First-principles data

TM run on Hf4RhZn (#123), (001) biaxial strain, ε = +2% finished: V/N = 19.0 A^3/atom
HSEsol run on PtAg3 (#221) finished: V/N = 16.2 A^3/atom
r2SCAN+D3(BJ) run on MgHgZn2S4 (I-42m) finished: V/N = 21.4 A^3/atom
HSEsol run on Pt8NiPd (#83) (remark: doubtful) finished: V/N = 14.6 A^3/atom
DFT (PBEsol) run on SrRu2O6 (#162), (0001) biaxial strain, ε = -1.5% finished: V/N = 13.4 A^3/atom
DFT (PBEsol) run on KSrHf2O6 (#123) finished: V/N = 14.0 A^3/atom
HISS run on PbCdSn2Se4 (#10), (001) biaxial strain, ε = +1.6% finished: V/N = 26.9 A^3/atom
HSE06+D3(BJ) run on AlClIBr (P1) finished: V/N = 27.6 A^3/atom
WC run on Cs4BeBi2 (#166) finished: V/N = 50.6 A^3/atom
DFT (PBEsol) run on CsPSSe2 (#71), uniaxially strained by -0.8% along [100] finished: V/N = 31.6 A^3/atom
PET-MAD-S 1.6 (machine-learned potential) run on Pd3AuZn4 (#123) finished: V/N = 14.4 A^3/atom
hybrid DFT (HSE06) run on ScPbIO6 (P312) finished: V/N = 14.7 A^3/atom
HSEsol run on LaY3 (#187) finished: V/N = 33.8 A^3/atom
MACE-MPA-0 (machine-learned potential) run on Mg2Zn4S5Se (P3m1) finished: V/N = 21.8 A^3/atom
hybrid DFT (HSE06) run on Ti2MoGe2 (#12) finished: V/N = 16.1 A^3/atom
DFT (PBEsol) run on ScAsO4 (#88) finished: V/N = 10.2 A^3/atom
SCAN+rVV10 run on AuSe2 (#194) finished: V/N = 23.6 A^3/atom
r2SCAN+rVV10 run on NbMo2 (Fd-3m) finished: V/N = 17.0 A^3/atom
SevenNet-l3i5 (machine-learned potential) run on Pb4Se3Te (#65) finished: V/N = 31.4 A^3/atom
MS-PBEl run on YInTe2 (#38) finished: V/N = 29.0 A^3/atom
PET-OMAD-S (machine-learned potential) run on SrMgZnN2 (I4mm) finished: V/N = 15.9 A^3/atom
DFT (r2SCAN) run on MgPbTi2O6 (#25) finished: V/N = 12.9 A^3/atom
DFT (r2SCAN) run on zinc-blende InN finished: V/N = 15.7 A^3/atom; vs measured: InN (P63mc): volume 15.39 Å³/atom (diffraction)
DFT (r2SCAN) run on ZnCd3As4P4 (#1) finished: V/N = 22.8 A^3/atom